* ordered Ba₀.₅Sr₀.₅HgSb (#164), at 6 GPa: GGA-PBEsol cell volume per atom 26.8 Å3/atom
* La2Ni17 (R-3m): GGA-PBEsol cell volume per atom 12.5 Å3/atom
* cubic Laves phase Au₂Pb: PET-OMat-S (machine-learned potential) cell volume per atom 22.2 Å3/atom; vs measured: volume = 20.75 Å³/atom (diffraction)
* SrZnF4 (Cmcm): PET-MAD-S 1.6 (machine-learned potential) cell volume per atom 14.0 Å3/atom; vs measured: SrZnF4 (I41/a): volume = 14.42 Å³/atom (diffraction)
* intermetallic NiRhPdGa (#216), +2% biaxial strain in the (001) plane: PET-OMat-S (machine-learned potential) cell volume per atom 13.7 Å3/atom
* ordered Al₀.₅Ga₀.₅N (#156): GGA-PBEsol cell volume per atom 10.9 Å3/atom
* PdRuF₆ (palladium ruthenium fluoride) (#143): GGA-PBEsol cell volume per atom 13.0 Å3/atom
* InGeTe₂ (#123): r²SCAN cell volume per atom 28.4 Å3/atom
* BaSeP2O8 (C2/m): HSE06 cell volume per atom 14.0 Å3/atom
* InPd₆Te (indium palladium telluride) (#123): PET-OMat-S (machine-learned potential) cell volume per atom 16.7 Å3/atom
* ordered Sn₂PbS₀.₅Te₂.₅ (#156): MACE-MPA-0 (machine-learned potential) cell volume per atom 32.5 Å3/atom
* C₆F₄I₂ (#14), at 2 GPa: r²SCAN+D3(BJ) cell volume per atom 15.6 Å3/atom; vs measured: C6F4I2 (P21/c) at ambient pressure: volume = 17.39 Å³/atom (180 K, diffraction)
* intermetallic Ni₂Cu₅ (#15): EAM (force field) cell volume per atom 11.8 Å3/atom
* Sr₉Te₂SeC₉ (#189): GGA-PBEsol cell volume per atom 23.1 Å3/atom
* intermetallic Ca₄AuCu₃ (#25): PET-OMat-S (machine-learned potential) cell volume per atom 24.3 Å3/atom
* AgGaS₂ (silver gallium sulfide) (#166): r²SCAN cell volume per atom 17.7 Å3/atom; vs measured: AgGaS2 (I-42d): volume = 21.15 Å³/atom (diffraction)
* intermetallic Mg₇Sn (#225): PET-MAD-S 1.6 (machine-learned potential) cell volume per atom 22.8 Å3/atom
* CO₂-III (#64), at 8 GPa: LDA cell volume per atom 9.7 Å3/atom; vs measured: CO2 (Pa-3) at ambient pressure: volume = 14.82 Å³/atom (150 K, diffraction)
* intermetallic YGa₁₂ (#225): r²SCAN cell volume per atom 22.4 Å3/atom
* intermetallic NaSr₃Pd (#107): r²SCAN cell volume per atom 43.7 Å3/atom
* C₄H₄FN₃O (#14): rVV10 cell volume per atom 9.3 Å3/atom; vs measured: volume = 9.46 Å³/atom (150 K, diffraction)
* Ni5Co2Sn (I4/mmm): HSE06 cell volume per atom 12.1 Å3/atom
* TaNbSSe3 (P-3m1), at 8 GPa: r²SCAN+D3(BJ) cell volume per atom 19.1 Å3/atom
* BeCu₂PbSe₄ (beryllium copper lead selenide) (#40): GGA-PBEsol cell volume per atom 22.1 Å3/atom
* LaSF (P4/nmm), +0.5% biaxial strain in the (001) plane: GGA-PBEsol cell volume per atom 18.5 Å3/atom; vs measured: unstrained LaSF (P4/nmm): volume = 19.09 Å³/atom (diffraction)
* MgGeO₃ (#11), +1.5% uniaxial strain along [010]: rev-vdW-DF2 cell volume per atom 12.4 Å3/atom; vs measured: unstrained MgGeO3 (C2/c): volume = 10.88 Å³/atom (293 K, diffraction)
* LuSb₂O₄Cl (#123): GGA-PBEsol cell volume per atom 14.9 Å3/atom
* Ni3In (Pm-3m), spins ferromagnetic: GGA-PBEsol cell volume per atom 12.5 Å3/atom
* intermetallic Pd₂Au₈InSn (#2), -1.5% biaxial strain in the (001) plane: r²SCAN cell volume per atom 17.6 Å3/atom
* NbMo8 (I4/mmm), +1% biaxial strain in the (001) plane: HSEsol cell volume per atom 15.6 Å3/atom
* intermetallic PdCuAuIn (#47): PET-OMat-S (machine-learned potential) cell volume per atom 16.5 Å3/atom
* intermetallic TiPtAu (#107): SevenNet-0 (machine-learned potential) cell volume per atom 16.4 Å3/atom